* SnMgCu₂Se₄ (I-42m): vdW-DF3-opt1 computed energy band gap 0.00 eV
* HgCd₃S₂Te₂ (P3m1): OFR2 computed energy band gap 0.00 eV
* delafossite AlAgO₂ (R-3m), (0001) biaxial strain, ε = +1%: DD-RSH-CAM computed energy band gap 3.43 eV; vs measured: unstrained AlAgO2 (3-layer polytype, R-3m): band gap = 3.2 eV (powder, diffuse reflectance)
* ZnBeSeTe (R3m): HSE06 computed energy band gap 2.44 eV
* CdI2-type HfSe₂, -2% uniaxial strain parallel to [0001]: sX-LDA computed energy band gap 0.63 eV; vs measured: unstrained HfSe2 (CdI2-type layered hexagonal, P-3m1): band gap = 1.22 eV (single crystal, 300 K, optical absorption)
* Mo₂TiSi₂C₅ (P3m1): r2SCAN-L computed energy band gap 0.00 eV
* Ga₂In₂STe₃ (P3m1), (0001) biaxial strain, ε = -3%: HSE06+D3(BJ) computed energy band gap 1.19 eV
* Cd₅S₄Te (I-4): HSE06 computed energy band gap 1.87 eV; vs measured: CdS0.8Te0.2 (alloy): optical gap = 2.0 eV (film, direct allowed transition, Tauc plot)
* In₂Pd₂MgBa (P-3m1): AM05 computed energy band gap 0.00 eV
* CaAuZn2Sn (I4mm): optB88-vdW computed energy band gap 0.00 eV
* In₄Sr₂BaO₉ (R32): PBEsol computed energy band gap 1.66 eV
* BiTlS₂ (R3m): GW (G0W0 from HSE06) computed energy band gap 1.39 eV; vs measured: BiTlS2 (R-3m): band gap = 0.4 eV
* ZnBaTe₂O₇ (Ama2), (001) biaxial strain, ε = -1%: AK13 computed energy band gap 2.58 eV
* Ca₂SrF₆ (P-31m): HSE06 computed energy band gap 8.82 eV
* Al₄In₃P₇ (R3m): HISS+SOC computed energy band gap 2.23 eV
* Ga₇P₃As₃Sb (R3m): HSE06 computed energy band gap 0.57 eV
* AlCo₂Mn (Fm-3m), (001) biaxial strain, ε = +1.6%: WC computed energy band gap 0.00 eV
* Na₄SeS₃ (P3m1): SOGGA11-X computed energy band gap 3.98 eV
* AlGaNbTi (Pmmm), (100) biaxial strain, ε = +2%: HSE06 computed energy band gap 0.00 eV
* Nb₂W₂CN₃ (Amm2), lattice fixed to that of Ta₂Nb₂CN₃: HSE06 computed energy band gap 0.00 eV
* Al₂GaN₃ (P6₃mc), at 12 GPa: TASK computed energy band gap 5.08 eV; vs measured: Al2GaN3 (alloy, P63mc): band gap = 4.87 eV (film, optical transmittance and reflectance)
* BiTi₂ (I4/mmm), (100) biaxial strain, ε∥ = +3%, ε⊥ = 0: MS0 computed energy band gap 0.00 eV
* Bi₃SbO₂Te₄ (Cm), lattice fixed to that of Bi₃SbO₂Se₄: evGW@r2SCAN computed energy band gap 0.78 eV
* MnAg2AuS4 (I-42m): LDA computed energy band gap 0.00 eV
* Au₅Lu (F-43m): AM05+U computed energy band gap 0.00 eV
* CuPt-ordered AlGaAs₂: M05 computed energy band gap 2.45 eV
* NbTi (Fd-3m): HSE12s computed energy band gap 0.00 eV
* Pt₄CrV (Pmmm), +3% uniaxial strain parallel to [010]: HSE06 computed energy band gap 0.00 eV
* tetragonal GeP: LDA (VWN) computed energy band gap 0.00 eV; vs measured: GeP (C2/m): band gap = 0.9 eV
* Al₃Ni₂V (P4/mmm): rVV10 computed energy band gap 0.00 eV
* HgMgC₄N₄S₄ (I-4): HSE06 computed energy band gap 3.61 eV
* Mg₃SrGe₂ (Pn-3m): PBEsol+D3 (remark: doubtful: the gap is so narrow that the bands may be crossed or inverted) computed energy band gap 0.04 eV